DFT results

DFT-PBE gives the (11-20) surface of α-NaFeO2 (R-3m) (6.1 Å film) (remark: not the ground state) an electron spin polarization in an energy window around E_F of -100 % and a largest on-site spin moment of 2.316 μB.
rev-vdW-DF2 predicts that the (100) surface of PbFBr (P4/nmm) (4.1 Å film) has a CBM depth below vacuum of 3.59 eV.
DFT-PBEsol gives body-centered cubic sodium a V/N of 35.9 Å³/atom. When it is measured, the volume is 37.98 Å³/atom (78 K, diffraction).
MACE-MPA-0 (machine-learned potential) gives cubic Li₄Mg₄AsP₃ (P-43m, No. 215) a transverse sound velocity v_t of the polycrystalline aggregate of 4.149 km/s and an elastic-constant Debye temperature T_D of 518.4 K.